Computed values

Task: estimate the r²SCAN result for W10MoNb (space group P-1) (remark: without LO-TO splitting).
Answer: highest phonon wavenumber at q = 0 (without LO–TO splitting) 272 cm^-1

Task: estimate the rVV10 result for MoZrS4 (space group Pmmn) (uniaxially strained by +3.6% along [100]).
Answer: electronic density of states near the Fermi level (within about 0.4 eV) 0.627 states/eV per atom, strain-induced change in total energy 10.38 meV per atom and tension-positive uniaxial stress 4.159 GPa

Q: What does r²SCAN give for Cu2IrMg6 (space group P-3m1)?
A: The formation enthalpy is -0.08 eV per atom.

Q: What does r²SCAN give for Cu4BaAs2 (space group Cmmm) (under 15 GPa pressure)?
A: The calculated bandgap is 0.00 eV.

Task: estimate the r²SCAN result for ThAg2Rb2O4 (space group C2/m) (using the Rb2Na2ThO4 cell parameters).
Answer: lowest optical-branch frequency at the BZ center (negative for an imaginary mode) 51.15 cm^-1, orientationally averaged electronic relative permittivity ε_r,∞ 4.050 and mean long-wavelength refractive index 2.013

Task: estimate the GGA-PBEsol result for Al2InP2Sb (space group Cm) (+2.4% strain along [100], no Poisson relaxation).
Answer: calculated minimum vertical band gap 0.935 eV

Q: What does r²SCAN give for scheelite-type yttrium vanadate (space group I4_1/a) ((100) in-plane biaxial strain of -2%)?
A: The cell parameter along the c axis is 10.98 Å, the crystallographic density D_x is 4.882 g/cm3, the average nearest-neighbor distance is 1.821 Å, the min. V–1NN distance is 1.712 Å, the longest V–X distance (X = first-shell neighbor) is 1.726 Å and the strain along the (100) plane normal is 1.986 %.
Measurements on unstrained YVO4 (I41/a) find a = 5.032, c = 11.233 Å (powder, synchrotron X-ray diffraction). Measurements on unstrained YVO4 (I41/amd) find a density of 4.22 g/cm³ (298 K).

Task: estimate the SCAN+rVV10 result for ordered Ag2Te0.5Se0.5 (space group P4mm).
Answer: harmonic average of the effective mass of holes over crystal directions 0.315 m₀